Calculated properties

crystal	space group	method	result	experiment
orthorhombic Ba2ZnAsP	Pmmn, #59	HSE06	electronic permittivity 8.67; refractive index 2.94; birefringence 0.379; reflectance below the gap 0.243; electronic polarisability 25.3 Å³ per formula unit	-
orthorhombic Y3GaS6	Cmc21, #36	HSE06	electronic permittivity 5.65; refractive index 2.38; birefringence 0.059; reflectance below the gap 0.166; electronic polarisability 33.3 Å³ per formula unit	-
CoFeCrO4	Imma	HSE06	electronic permittivity 5.22; refractive index 2.29; birefringence 0.110; reflectance below the gap 0.153; electronic polarisability 10.2 Å³ per formula unit	-
monoclinic BaTe2F10	C2/c, #15	HSE06	electronic permittivity 2.51; refractive index 1.58; birefringence 0.074; reflectance below the gap 0.051; electronic polarisability 15.3 Å³ per formula unit	-
15R-carborundum	-	HSE06	electronic permittivity 6.44; refractive index 2.54; birefringence 0.039; reflectance below the gap 0.189; electronic polarisability 3.18 Å³ per formula unit	electronic permittivity 6.52 (15R, in the basal plane, 300 K), refractive index 2.65 (15R, in the basal plane); SiC (15-layer polytype, R3m): size of the birefringence 0.0474 (doped, at 584 nm, interference fringes in a prism)
monoclinic RbAuBr3	C2/m, #12	r2SCAN and r2SCAN+rVV10	electronic permittivity 9.90; ionic permittivity 4.89; refractive index 3.15; birefringence 1.929; reflectance below the gap 0.268; electronic polarisability 28.9 Å³ per formula unit	-
monoclinic HfSnS4	P2/m, #10	HSE06	electronic permittivity 6.89; refractive index 2.62; birefringence 0.690; reflectance below the gap 0.201; electronic polarisability 21.8 Å³ per formula unit	-
RbCd(NO2)3	R3	r2SCAN	electronic permittivity 2.76; ionic permittivity 3.45; refractive index 1.66; birefringence 0.003; reflectance below the gap 0.062; electronic polarisability 13.6 Å³ per formula unit	-
triclinic CsIn(HPO4)2	P-1, #2	HSE06	electronic permittivity 2.56; refractive index 1.60; birefringence 0.025; reflectance below the gap 0.053; electronic polarisability 15.1 Å³ per formula unit	-
monoclinic Ga2Se2S	Cc, #9	HSE06	electronic permittivity 5.97; refractive index 2.44; birefringence 0.068; reflectance below the gap 0.176; electronic polarisability 18.1 Å³ per formula unit	-
hexagonal Ba3Fe2TeO9	P63mc, #186	HSE06	electronic permittivity 4.38; refractive index 2.09; birefringence 0.048; reflectance below the gap 0.125; electronic polarisability 26.1 Å³ per formula unit	-
orthorhombic InB4O7	Pmn21, #31	r2SCAN and HSE06	electronic permittivity 3.86; ionic permittivity 11.6; refractive index 1.96; birefringence 0.047; reflectance below the gap 0.106; electronic polarisability 11.8 Å³ per formula unit	-